Q: What does HSE12 give for the (010) face of palladium telluride (Pd3Te2) (Ibam, orthorhombic) (10.9 Å film)?
A: The theoretical Eg is 0.00 eV.

Q: What does PBEsol give for HgCd4STe4 (I-4, tetragonal)?
A: The theoretical Eg is 0.36 eV.

Measurements on BaMoO4 (I41/a) find an optical gap of 4.43 eV (at an unstated temperature, by optical absorption, on a single crystal).
Q: What does r2SCAN give for the (100) face of barium molybdenum oxide (BaMoO4) (P21/m, monoclinic) (13.8 Å film)?
A: The theoretical Eg is 4.59 eV.

Task: estimate the HSE06 result for the (101) face of tetragonal scheelite BiVO4 (I41/a, tetragonal) (4.7 Å film).
Answer: theoretical Eg 4.60 eV

Q: What does PBEsol give for the (100) surface of HfZr2CN2 (I4/mmm) (9.7 Å film)?
A: The theoretical Eg is 0.00 eV.

Task: estimate the HSE06 result for the Mo-Pt compound Mo3Pt5 (Cmmm, orthorhombic).
Answer: theoretical Eg 0.00 eV

Q: What does PBEsol give for the (311) surface of VPt3 (Pm-3m) (7.0 Å film)?
A: The theoretical Eg is 0.00 eV.

Q: What does MS1 give for the (11-20) surface of HgPbO3 (R-3) (11.6 Å film)?
A: The theoretical Eg is 0.17 eV.

Task: estimate the HSE06 result for the Ta-W-Al compound TaW2Al (Immm, orthorhombic) (remark: doubtful: it relaxed to a cell whose proportions differ from the given one's by over 8%).
Answer: theoretical Eg 0.00 eV

Task: estimate the r2SCAN result for the (100) surface of CaMg2Cu4 (I4/mmm) (16.4 Å film).
Answer: theoretical Eg 0.00 eV

Q: What does HSE12 give for sodium scandium bromide (Na3ScBr6) (P-31c, trigonal)?
A: The theoretical Eg is 5.35 eV.

Task: estimate the HSEsol result for the (110) surface of AgCuIn2Bi2 (F222) (7.2 Å film).
Answer: theoretical Eg 0.00 eV